{"compound": "FeNi5", "space_group": "C2/m, no. 12", "method": "r²SCAN", "largest atomic magnetic moment [μB]": 3.04, "net magnetization [T]": 1.17, "Fermi-level spin polarization magnitude [%]": 68, "energy change from FM to the most stable non-FM ordering [meV per magnetic atom]": 48}
{"compound": "ordered InAs0.5P0.5", "space_group": "P-4m2, no. 115", "method": "r²SCAN", "ρ [g/cm3]": 5.14, "formation energy with respect to competing phases [meV per atom]": 6, "E_coh [eV/atom]": 3.14}
{"compound": "Li5Ni2Fe5O12", "space_group": "C2, no. 5", "method": "derived from the RPA on the spins' coupling (on r²SCAN+U's orbitals)", "EFM − E_AFM for the lowest antiparallel configuration (RPA) [meV per magnetic atom]": 66}
{"compound": "zinkosite (zinc(II) sulfate)", "method": "r²SCAN", "bulk elastic modulus [GPa]": 80}
{"compound": "monoclinic double perovskite Sr2CrSbO6", "space_group": "C2/m, no. 12", "method": "r²SCAN+U", "largest atomic magnetic moment [μB]": 2.43, "net magnetization [T]": 0.00, "energy change from FM to the most stable non-FM ordering [meV per magnetic atom]": -1, "experimental value": "Sr2CrSbO6 (P-1): ordered moment = 2.368 μB (for Cr, 2 K, neutron powder diffraction)"}
{"compound": "BaRh2Cu", "space_group": "R-3m, no. 166", "method": "r²SCAN", "largest atomic magnetic moment [μB]": 0.48, "net magnetization [T]": 0.00, "Fermi-level spin polarization magnitude [%]": 0.00, "energy change from FM to the most stable non-FM ordering [meV per magnetic atom]": -13}
{"compound": "LuMn5Al7", "space_group": "Imm2, no. 44", "method": "r²SCAN+DMFT at 600 K with a fixed double counting, paramagnetic", "DMFT bandgap Eg in the PM phase [eV]": 0.0, "largest DMFT instantaneous on-site magnetic moment (z component) [μB]": 2.68, "largest long-lived local moment along one axis in paramagnetic DMFT [μB]": 1.98}
{"compound": "LuSnSbO6", "space_group": "P312, no. 149", "method": "a fit to the RPA's screening (on r²SCAN's bands)", "range-separation parameter of the model dielectric function [Å⁻¹]": 1.45}